* ZnHgS2 (P3m1): DFT (LDA) (remark: without LO-TO splitting) highest zone-center phonon frequency 346 cm-1
* LaNiO3 (R-3c): PET-OMat-S (machine-learned potential) volume 12 Å³/atom; vs experiment: volume 11.25 Å³/atom (diffraction)
* Cs2Cd2SPo2 (C2/m), uniaxial [001] strain of +1%: DFT-r2SCAN (remark: without LO-TO splitting) highest zone-center phonon frequency 312 cm-1
* TiAu2 (I4/mmm): PBEsol+SOC net magnetic moment 0.1 μB/atom
* calcite-type gallium borate, uniaxial ε_[0001] = +1.6%, ε_⊥ = 0: DFT-PBEsol mean distance to the nearest neighbour 1.509 Å, shortest distance from O to its first shell of neighbours 1.384 Å, longest distance from O to its first shell of neighbours 1.384 Å
* Ba2AlTaO6 (Fm-3m), at 10 GPa: HLE17 theoretical smallest direct gap 3.839 eV
* CSi2 (Imm2): DFT-PBEsol volume 13 Å³/atom
* BeO2 (Pa-3), +2% biaxial strain in the (001) plane, other dimensions held: HSE06+BSE binding energy of the lowest direct exciton 1.919 eV, refractive index at 589 nm with excitons 1.906